First-principles data

Compound	Symmetry	Case	measured	Method	Remark	Result
epsilon carbide (Fe3C)	-	(0001) biaxial strain, ε = -2.25%	-	LDA	-	electronic density of states near the Fermi level (within about 0.2 eV) 0.847 states/eV per atom; spin polarization ratio near the Fermi energy -32.08 %; largest on-site spin moment 1.730 Bohr magnetons
TiMoAs2	Pmc21	-	-	MS-B86bl	-	computed electronic band gap 0.00 eV
Co4Fe5Ni	P2/m, No. 10	-	-	PBEsol	-	computed electronic band gap 0.00 eV
Sc3IrCuNiAl3	P-62m, No. 189	-	-	r²SCAN	-	mass per unit volume 5.838 g/cm^3; ⟨d_NN⟩ 2.601 angstrom; lattice constant a 6.540 angstrom; c 8.144 angstrom; average Sc-site bond length (11 nearest neighbors) 2.963 angstrom
TaPd3	Pmmn, No. 59	-	-	PET-OMat-S (machine-learned potential)	without LO-TO splitting	highest optical phonon frequency at Γ 219 1/cm
LaTaN2O	Fmmm, No. 69	+1.5% (100) biaxial strain, out-of-plane dimension fixed	unstrained LaTaN2O (alloy, Imma): band gap 2.0 eV (optical measurement)	HSE06	-	computed lowest direct bandgap 1.614 eV; strain energy 10.19 meV atom⁻¹; average in-plane stress (σ_xx + σ_yy)/2 (tensile > 0) 8.407 GPa
black orthorhombic cesium lead iodide	-	(001) biaxial strain, ε = -0.75%	-	M06-SX	-	computed electronic band gap 3.50 eV
Ba3SrZn3H14	P31m, No. 157	-	-	r²SCAN	-	m_h* (harmonic average over directions) 0.619 m_e
MgCd5S3Te3	P3m1	-	-	r²SCAN	-	K_0 47 GPa
Zr2PtRu3Si4	P-4m2, No. 115	-	-	r²SCAN	-	electronic density of states near the Fermi level (within about 0.2 eV) 0.555 states/eV per atom
ordered Mo0.5W2.5Ta	Pm, No. 6	-	-	r²SCAN	-	mass per unit volume 17.55 g/cm^3; ⟨d_NN⟩ 2.755 angstrom; lattice constant a 5.530 angstrom; length of lattice vector b 4.504 angstrom; c 5.551 angstrom; β angle of the conventional unit cell 109.5 degrees
Ru2Co3Si10	R-3m, No. 166	-	-	r²SCAN	-	mean atomic volume 13.4 Å³ per atom
Sn2Pb2SSe3	P3m1, No. 156	-	-	MACE-MPA-0 (machine-learned potential)	-	elastic stiffness c11 34.56 GPa; elastic stiffness c12 43.81 GPa; elastic stiffness c13 3.64 GPa; elastic stiffness c33 54.37 GPa; elastic stiffness c44 7.50 GPa
Sn4GeTe5	I4/mmm	+1.5% uniaxial strain along [001]	-	HSE06	-	computed electronic band gap 0.31 eV
CoTiAl6	P-6m2, No. 187	lattice fixed to that of CoCuAl6	-	r²SCAN	-	⟨d_NN⟩ 2.407 angstrom; average Ti-site bond length (11 nearest neighbors) 2.650 angstrom
CsDyO2	R-3m, No. 166	lattice fixed to that of RbDyO2	-	PBEsol+SOC	doubtful: the run may have ended in a false, metastable or unconverged electronic or spin state	electronic density of states near the Fermi level (within about 0.2 eV) 1.212 states/eV per atom; maximum absolute local orbital moment 2.761 Bohr magnetons
NiSn	C2/m, No. 12	-	-	PBEsol	-	Debye characteristic temperature from elastic data 341.6 K
Al4ZrGeS10	Amm2, No. 38	(100) biaxial strain, ε = -1%	-	GLLB-SC	-	m_h* (harmonic average over directions) 0.597 m_e
Ti3SnN	Cmcm, No. 63	-	-	PBEsol	-	electronic density of states near the Fermi level (within about 0.2 eV) 0.611 states/eV per atom; G_H 72.49 GPa; VRH Young's modulus 187.4 GPa; Poisson's ratio from the Hill-averaged bulk and shear moduli 0.293; speed of sound (longitudinal, polycrystalline) 6.276 km/s; polycrystalline transverse sound velocity 3.398 km/s
MgZnGa2Al2O8	Imm2, No. 44	(001) biaxial strain, ε = -1.5%	-	HSE06	-	computed lowest direct bandgap 5.559 eV; median photon energy of the optical transitions 13.72 eV; strain energy 3.771 meV atom⁻¹; average in-plane stress (σ_xx + σ_yy)/2 (tensile > 0) -4.035 GPa
Hf3Ta3GeSi2	P-62m, No. 189	-	-	PET-OMat-S (machine-learned potential)	-	G_H 72.28 GPa; VRH Young's modulus 189.5 GPa; elastic stiffness c11 266.4 GPa; elastic stiffness c12 117.3 GPa; elastic stiffness c13 135.9 GPa; elastic stiffness c33 202.1 GPa
Mo4Ag	I4/m, No. 87	-	-	PBEsol	without LO-TO splitting	highest optical phonon frequency at Γ 228 1/cm
LaNiGeN	P4/nmm, No. 129	-	-	PET-OMat-S (machine-learned potential)	-	elastic stiffness c44 71.89 GPa; Poisson's ratio from the Hill-averaged bulk and shear moduli 0.307; speed of sound (longitudinal, polycrystalline) 5.195 km/s; polycrystalline transverse sound velocity 2.744 km/s; Debye characteristic temperature from elastic data 360.8 K
Sc5Sb4S	I4/m, No. 87	-	-	PBEsol	-	softest optical mode frequency at q = 0 (negative if unstable) 62.58 1/cm